Q: What does r2SCAN give for fluorite-type LuH2 (Fm-3m) (under 4 GPa pressure)?
A: The atomic volume is 10.0 Å^3/atom.
In experiments on LuH2 (Fm-3m) at ambient pressure, the volume is 10.62 Å³/atom (diffraction).

Q: What does PET-MAD-S 1.6+D3(BJ) (machine-learned potential) give for ordered Mg0.5Zn0.5Se (P3m1) (biaxially strained by +2% in the (0001) plane)?
A: The atomic volume is 24.7 Å^3/atom.

Q: What does PBE give for Pt7Sb (Fm-3m)?
A: The atomic volume is 16.2 Å^3/atom.

Q: What does PBE give for LaNi2Si2 (I4/mmm)?
A: The atomic volume is 16.5 Å^3/atom.

Task: estimate the Tersoff (force field) result for wurtzite BeO (P63mc) (biaxially strained by -0.5% in the (0001) plane).
Answer: atomic volume 7.4 Å^3/atom
Experiment gives unstrained BeO (P63mc) a volume of 6.90 Å³/atom (diffraction).

Q: What does optB88-vdW give for Bi2Cs (Fd-3m)?
A: The atomic volume is 40.6 Å^3/atom.

Task: estimate the MACE-MPA-0 (machine-learned potential) result for cubic BAs (F-43m) (+0.8% uniaxial strain along [001]).
Answer: atomic volume 13.9 Å^3/atom
Measurements on unstrained BAs (F-43m) find a volume of 13.63 Å³/atom (diffraction).

Q: What does PBEsol give for Al3PN2 (I-4m2)?
A: The atomic volume is 13.2 Å^3/atom.

Q: What does PBEsol give for ordered Ta0.25Nb0.75RuSb (P-43m)?
A: The atomic volume is 19.1 Å^3/atom.

Task: estimate the PBE result for NbTiN2 (R3m).
Answer: atomic volume 12.9 Å^3/atom

Task: estimate the GFN1-xTB (tight binding) result for zinc-blende GaAs (F-43m) (-3% biaxial strain in the (001) plane).
Answer: atomic volume 23.3 Å^3/atom
As measured, unstrained GaAs (F-43m) has a volume of 22.59 Å³/atom (diffraction).

Task: estimate the PBEsol result for MoTa2N3 (P-6).
Answer: atomic volume 11.0 Å^3/atom

Q: What does PET-OMAD-S (machine-learned potential) give for AlB2-type HfB2 (P6/mmm)?
A: The atomic volume is 9.8 Å^3/atom.
Measurements on it find a volume of 9.90 Å³/atom (diffraction).

Q: What does PBEsol give for CdPt (P-6m2)?
A: The atomic volume is 16.8 Å^3/atom.

Q: What does LDA give for ZnO (biaxially strained by -2.25% in the (0001) plane)?
A: The atomic volume is 11.0 Å^3/atom.
In the lab, unstrained ZnO (P63mc) shows a volume of 11.80 Å³/atom (diffraction).

Q: What does PBE give for Al2NiRh (P4/mmm)?
A: The atomic volume is 12.9 Å^3/atom.

Q: What does PBEsol give for tetragonal ZrH2 (-3.6% uniaxial strain parallel to [100])?
A: The atomic volume is 8.9 Å^3/atom.
As measured, unstrained ZrH2 (I4/mmm) has a volume of 9.25 Å³/atom (diffraction).

Task: estimate the PBE result for ordered ZnS0.5Se0.5 (P3m1) (biaxially strained by +0.8% in the (0001) plane).
Answer: atomic volume 22.0 Å^3/atom

Task: estimate the PBE result for TiTaW2 (P4mm).
Answer: atomic volume 16.6 Å^3/atom

Q: What does PET-OMAD-S (machine-learned potential) give for YLiTe2 (R-3m)?
A: The atomic volume is 27.5 Å^3/atom.

Q: What does PET-OMat-S (machine-learned potential) give for AlCoRhTi (P4mm)?
A: The atomic volume is 13.5 Å^3/atom.

Q: What does r2SCAN give for TaNb2C3 (P-3m1)?
A: The atomic volume is 11.2 Å^3/atom.

Task: estimate the r2SCAN result for Mg3Sb2 (P-3m1).
Answer: atomic volume 26.2 Å^3/atom
In experiments on Mg3Sb2 (P-3m1), the volume is 26.18 Å³/atom (diffraction).

Q: What does PBEsol give for T2-MgAl2C2 (P-3m1)?
A: The atomic volume is 11.4 Å^3/atom.
When MgAl2C2 (P-3m1) is measured, the volume is 11.49 Å³/atom (298 K, diffraction).

Q: What does PBE give for TaP (I41md)?
A: The atomic volume is 15.9 Å^3/atom.

Task: estimate the r2SCAN result for CaF2 (Fm-3m).
Answer: atomic volume 13.3 Å^3/atom
Measurements on it find a volume of 13.59 Å³/atom (298 K, diffraction).

Task: estimate the TPSS result for rock-salt ZrB (Fm-3m).
Answer: atomic volume 14.7 Å^3/atom

Q: What does r2SCAN give for CuRuTi2 (P4mm)?
A: The atomic volume is 14.4 Å^3/atom.

Task: estimate the PBEsol result for rock-salt BaS (Fm-3m) (-1.5% biaxial strain in the (111) plane).
Answer: atomic volume 31.4 Å^3/atom
Experiment gives unstrained BaS (Fm-3m) a volume of 32.58 Å³/atom (diffraction).

Task: estimate the PBEsol result for half-Heusler NiYSb.
Answer: atomic volume 20.5 Å^3/atom
Experiment gives NiYSb (F-43m) a volume of 20.96 Å³/atom (diffraction).

Q: What does GFN1-xTB (tight binding) give for NiSi2 (Fm-3m)?
A: The atomic volume is 15.0 Å^3/atom.
Experimentally, it has a volume of 13.17 Å³/atom (diffraction).

Q: What does LDA give for CuK2Br4 (P4/mmm)?
A: The atomic volume is 29.2 Å^3/atom.